crystal; space group; system; functional; remark; result; measured
Ga₂AlP₃; I4̄m2; uniaxial strain ε = +0.5% along [100]; DFT-PBEsol; -; calculated bandgap 1.4 eV; -
ordered GaP₀.₅As₀.₅; Pmn2₁; ε_biax = +1% in the (001) plane; DFT-r2SCAN; -; "lattice parameter a 3.972 Å; cell parameter along the b axis 7.942 Å; lattice parameter c 5.501 Å; calculated density 4.695 g/cm^3; ⟨dNN⟩ 2.389 Å; shortest Ga–neighbor distance in the first coordination shell 2.370 Å"; -
HfCoSi₂; Pmmm; at the lattice parameters of HfTiSi₂; DFT-PBEsol; -; "⟨dNN⟩ 2.682 Å; ⟨d⟩ from the Co site to its 12 NNs 2.811 Å"; -
AlVAs₂I₂; Amm2; uniaxial strain ε = +1.5% along [100]; DFT (LDA); -; "electronic DOS in a window of about ±0.4 eV centered on the Fermi energy 0.618 states/eV per atom; maximum local spin moment 2.372 μB"; -
Co4SiO7; P63; -; DFT-r2SCAN; -; magnetic moment 0.8 μB per atom; -
ordered Nb₀.₈Ta₀.₂N; P6̄m2; uniaxial strain ε = +1% along [0001]; DFT-PBEsol; -; calculated bandgap 0.0 eV; -
gaspéite (nickel(II) carbonate); -; -; PBE0; not the ground state; magnetic moment 0.4 μB per atom; -
TaW; Cmmm; biaxially strained by -3.6% in the (100) plane, cell otherwise fixed; CHGNet 0.3.0 (machine-learned potential); -; wavenumber of the lowest-lying optical phonon at the Brillouin zone centre (negative if imaginary) 68.08 1/cm; -
cubic potassium bismuthide; -; uniaxial strain ε = +2% along [110]; DFT (LDA); -; volume 36 Å^3/atom; unstrained K3Bi (P63/mmc): volume 45.17 Å³/atom (diffraction)
α-Si3N4; P31c; +2% biaxial strain in the (0001) plane; DFT (LDA); -; calculated smallest direct gap 4.165 eV; unstrained Si3N4 (P31c): optical gap 5.6 eV (powder, diffuse reflectance edge)
ordered Hf₀.₅Zr₀.₅Cl₄; P2; ε_biax = +1% in the (100) plane; PBE+D3(BJ); -; volume 28 Å^3/atom; -
zirconium(IV) sulfide; P3̄m1; -; LAK; -; calculated bandgap 1.1 eV; band gap 1.68 eV (n-type)
Sc3In2Ga3; P-6m2; +2% uniaxial strain along [0001]; DFT (LDA); -; "lattice parameter a 6.270 Å; lattice parameter c 4.672 Å; calculated density 5.989 g/cm^3; ⟨dNN⟩ 2.878 Å; shortest In–neighbor distance in the first coordination shell 2.973 Å; d_max from In to its first coordination shell 3.142 Å"; -
ilmenite-type magnesium metasilicate; -; -; DFT-PBE; -; calculated smallest direct gap 5.937 eV; MgSiO3 (enstatite, Pbca): band gap 8.8 eV (300 K, normal-incidence specular reflectance)
niobium mononitride; Fm3̄m; pressurized to 7.5 GPa; DFT-PBE; -; volume 11 Å^3/atom; NbN (Fm-3m) at ambient pressure: volume 10.52 Å³/atom (diffraction)
ordered MgSe₀.₄Te₀.₆; Cm; -; DFT-PBE; -; calculated bandgap 2.0 eV; -